formula	symmetry	system	method	remark	result	measured
Ag$_{2}$In	Cm	-	r2SCAN	-	atomic volume 19.0 Å3/atom	-
Cd2AsBr	P3m1, No. 156	-	PBE+D3(BJ)	-	volumetric mass density 5.095 g/cm3; average nearest-neighbour interatomic distance 2.633 Å; cell parameter a 4.466 Å; c-axis length 21.49 Å; average distance from the Cd site to its first coordination shell 2.636 Å	-
In$_{2}$Ga$_{2}$P$_{3}$Sb	Amm2	-	vdW-DF-cx	-	formation energy -0.16 eV/atom	-
zinc-blende CdTe	F-43m	+1% uniaxial strain along [001]	Stillinger-Weber (force field)	without LO-TO splitting	ω$_{max}$(Γ) 169 cm^-1	unstrained CdTe (F-43m): highest zone-centre phonon = 141 cm⁻¹ (Raman scattering)